Simulation summary

Pt2CuAl2 (space group P3m1) / EAM (force field) (remark: without LO-TO splitting) / highest zone-center phonon: 326 cm-1
HfSn5N8 (space group No. 82) / PET-OMat-S (machine-learned potential) (remark: without LO-TO splitting) / highest zone-center phonon: 756 cm-1
GeVCSn (space group No. 156) / MACE-MPA-0 (machine-learned potential) (remark: without LO-TO splitting) / highest zone-center phonon: 598 cm-1
CuAu-ordered Ga2SbAs, -0.5% (001) biaxial strain / PBE (remark: without LO-TO splitting) / highest zone-center phonon: 227 cm-1
Cu2Ta2P3Cl3 (space group No. 38) / MACE-MPA-0 (machine-learned potential) (remark: without LO-TO splitting) / highest zone-center phonon: 332 cm-1
Ce2RuInO6 (space group No. 123) / SevenNet-0 (machine-learned potential) (remark: without LO-TO splitting) / highest zone-center phonon: 759 cm-1
GaScO3 (space group No. 155) / PBEsol (remark: without LO-TO splitting) / highest zone-center phonon: 645 cm-1
rutile HfO2 (space group P42/mnm) / PBE (remark: without LO-TO splitting) / highest zone-center phonon: 777 cm-1 [measured: HfO2 (monoclinic, P21/c): highest zone-centre phonon 774 cm⁻¹ (highest Raman-active mode, Raman spectroscopy)]
PbO, two-dimensional crystal, under an in-plane biaxial strain of +1% / MACE-MPA-0 (machine-learned potential) (remark: without LO-TO splitting) / highest zone-center phonon: 403 cm-1
ReO3-type WO3, +1.6% axial strain in the [001] direction / SevenNet-l3i5 (machine-learned potential) (remark: without LO-TO splitting) / highest zone-center phonon: 587 cm-1
RuCo (space group No. 6) / SevenNet-l3i5 (machine-learned potential) (remark: without LO-TO splitting) / highest zone-center phonon: 309 cm-1
ZrTe2, two-dimensional crystal / PBE (remark: without LO-TO splitting) / highest zone-center phonon: 210 cm-1
trigonal Se (space group No. 154), -0.8% (10-10) biaxial strain / PBE+D3(BJ) (remark: without LO-TO splitting) / highest zone-center phonon: 205 cm-1 [measured: unstrained Se (trigonal selenium, P3121): highest zone-centre phonon 237 cm⁻¹ (single crystal, A1, Raman)]
In3Ga2P3As2 (space group No. 160), at 1 GPa / SevenNet-0 (machine-learned potential) (remark: without LO-TO splitting) / highest zone-center phonon: 326 cm-1
SnSSe (space group No. 10), +2% axial strain in the [001] direction / PBE+D3(BJ) (remark: without LO-TO splitting) / highest zone-center phonon: 298 cm-1
wurtzite CdTe (space group No. 186), at 1 GPa / PET-OMat-S+D3(BJ) (machine-learned potential) (remark: without LO-TO splitting) / highest zone-center phonon: 154 cm-1 [measured: CdTe (F-43m) at ambient pressure: highest zone-centre phonon 141 cm⁻¹ (Raman scattering)]
Hg2SeTe (space group R3m) / Stillinger-Weber (force field) (remark: without LO-TO splitting) / highest zone-center phonon: 206 cm-1
V4CN3 (space group No. 65) / PBE (remark: without LO-TO splitting) / highest zone-center phonon: 713 cm-1
rock-salt PbSe, -2% (111) biaxial strain / PBE (remark: without LO-TO splitting) / highest zone-center phonon: 48 cm-1 [measured: unstrained PbSe (NaCl type, Fm-3m): zone-centre TO phonon 44 cm⁻¹ (77 K)]
tetragonal Sr2MgMoO6 / PBE (remark: without LO-TO splitting) / highest zone-center phonon: 780 cm-1
hexagonal diamond Si, +0.5% (10-10) biaxial strain / LAK (remark: without LO-TO splitting) / highest zone-center phonon: 519 cm-1 [measured: unstrained Si (4-layer polytype, P63/mmc): highest zone-centre phonon 516 cm⁻¹ (powder, Raman at room temperature)]
3R-MoS2 (space group No. 160) / vdW-DF-C09 (remark: without LO-TO splitting) / highest zone-center phonon: 462 cm-1 [measured: MoS2 (P63/mmc): highest zone-centre phonon 470 cm⁻¹ (300 K, infrared reflectivity)]
In2AlAs3 (space group No. 119), -3% axial strain in the [110] direction / PBEsol (remark: without LO-TO splitting) / highest zone-center phonon: 348 cm-1
ScInO3 (space group R32) / RPBE (remark: without LO-TO splitting) / highest zone-center phonon: 574 cm-1